How well do first-principles methods describe Ba2EuCl7 (P21/c)?

Volume: calculated: r²SCAN+rVV10 27.89 Å³/atom | experiment: 28.01 Å³/atom (293 K, diffraction)